C6H2B2Cl2O4 (P-1)
functional: r2SCAN+D3(BJ)
unit-cell edge length a: 4.372 Å
b-axis lattice constant: 6.744 Å
unit-cell parameter c: 7.474 Å
D_calc: 1.871 g/cm3
average nearest-neighbor distance ⟨dNN⟩: 1.348 Å
shortest B–neighbor distance in the first coordination shell: 1.379 Å
lab value: a = 4.411, b = 6.761, c = 7.515 Å (100 K, diffraction, on the paper's own axes)

NbMoTi4Si2C8 (Pm)
functional: r2SCAN
calculated bandgap: 0.0 eV

SrSn2NiF8 (P2/m), in the unit cell of SrCo2NiF8
functional: r2SCAN
effective mass of electrons: 0.76 mₑ

Nb4V2Mo3 (P-3m1), under biaxial strain of +1% in the (0001) plane
functional: OFR2
calculated bandgap: 0.0 eV

V4O9 (Pnma), +0.5% uniaxial strain along [010]
functional: HSE06
remark: doubtful: the cell isn't fully relaxed
calculated bandgap: 0.0 eV

BaSr2ZnSb2O (I4mm)
functional: r2SCAN
mean atomic volume: 32 A^3/atom

Mg3PdAu5Zn3 (Imm2)
functional: PBEsol
calculated bandgap: 0.0 eV

Mg4RhAu (Cmmm)
functional: SCAN
mean atomic volume: 17 A^3/atom

NiPtF6 (R-3)
functional: PBEsol+U
calculated bandgap: 2.2 eV

Ba2FeTaO6 (P4/mmm), P4/mmm order with 33% unlike pairs
functional: r2SCAN
near-Fermi-level density of states (DOS, window half-width ≈ 0.4 eV): 0.136 states/eV per atom
spin polarisation in the vicinity of the Fermi level: -65.66 %
max. atomic spin moment ms: 4.004 Bohr magnetons

RbCdCO3F (P-6m2)
functional: BLYP
mean atomic volume: 16 A^3/atom
lab value: RbCdCO3F (P-6c2): volume = 15.23 Å³/atom (293 K, diffraction)

Zn7Cu (Fmmm), -4.5% biaxial strain in the (010) plane
functional: r2SCAN
mean atomic volume: 13 A^3/atom